Calculated properties

Q: What does DFT (PBEsol) give for wurtzite ZnS [P63mc] (at 2.5 GPa)?
A: The harmonic mean of the directional hole effective masses is 0.433 m_0, the Hill shear modulus is 33.37 GPa, the VRH-averaged elastic modulus E is 89.06 GPa, the C$_{11}$ is 136.8 GPa and the C$_{12}$ is 71.35 GPa.
Experiment gives ZnS (P63mc) at ambient pressure a hole mass of 1.4 m_e (along c, top), a shear modulus of 33.3 GPa (single crystal), a Young's modulus of 87.3 GPa (single crystal), a C11 of 122 GPa (single crystal, ultrasonic) and a C12 of 66.3 GPa.

Q: What does r2SCAN meta-GGA give for potassium telluride (K$_{2}$Te) [Fm$\bar{3}$m, cubic] ((001) plane strained biaxially by +1%) (remark: doubtful)?
A: The harmonic mean of the directional hole effective masses is 2.598 m_0.

Task: estimate the r2SCAN meta-GGA result for tetragonal PbTiO3 [P4mm].
Answer: harmonic mean of the directional hole effective masses 0.513 m_0

Q: What does optB86b-vdW give for rock-salt SrS [Fm-3m] (+1% uniaxial strain along [001], other dimensions held)?
A: The harmonic mean of the directional hole effective masses is 0.523 m_0, the strain-induced change in total energy is 0.924 meV/atom and the applied uniaxial stress (σ > 0 for tension) is 1.171 GPa.

Task: estimate the optB88-vdW result for HgZn$_{2}$SSe$_{2}$ [I$\bar{4}$m2, tetragonal].
Answer: harmonic mean of the directional hole effective masses 0.146 m_0

Task: estimate the DFT-LDA result for ordered In$_{0.5}$Al$_{0.5}$N [R3m, rhombohedral] (in the unit cell of GaAlN$_{2}$).
Answer: harmonic mean of the directional hole effective masses 0.506 m_0

Task: estimate the DFT (PBEsol) result for spinel HgAl$_{2}$S$_{4}$ (remark: doubtful).
Answer: harmonic mean of the directional hole effective masses 0.270 m_0

Task: estimate the DFT-LDA result for lithium zirconium nitride (Li$_{2}$ZrN$_{2}$) [P$\bar{3}$m1, trigonal].
Answer: harmonic mean of the directional hole effective masses 0.498 m_0

Q: What does DFT-LDA give for fluorite CaF$_{2}$?
A: The harmonic mean of the directional hole effective masses is 1.900 m_0.

Q: What does GFN1-xTB (tight binding) give for 6H-SiC (uniaxially strained by +3% along [0001], zero transverse strain)?
A: The harmonic mean of the directional hole effective masses is 0.989 m_0, the strain-induced change in total energy is 13.60 meV/atom and the applied uniaxial stress (σ > 0 for tension) is 12.56 GPa.
In experiments on unstrained SiC (6H, P63mc), the hole mass is 1 m_e (single overall value).

Task: estimate the DFT (PBEsol) result for antifluorite Li$_{2}$Te.
Answer: harmonic mean of the directional hole effective masses 0.449 m_0, Hill shear modulus 18.77 GPa, VRH-averaged elastic modulus E 45.84 GPa, C$_{11}$ 48.21 GPa and C$_{12}$ 16.98 GPa

Q: What does DFT (PBE) give for Mg2ZnO3 [I4/mmm]?
A: The harmonic mean of the directional hole effective masses is 0.833 m_0.